Calculated properties

1. indium(III) phosphide: DFT (r2SCAN) formation energy from the elements -0.4 eV/atom; vs measured: formation enthalpy = -75 kJ/mol (298 K, thermochemical tables)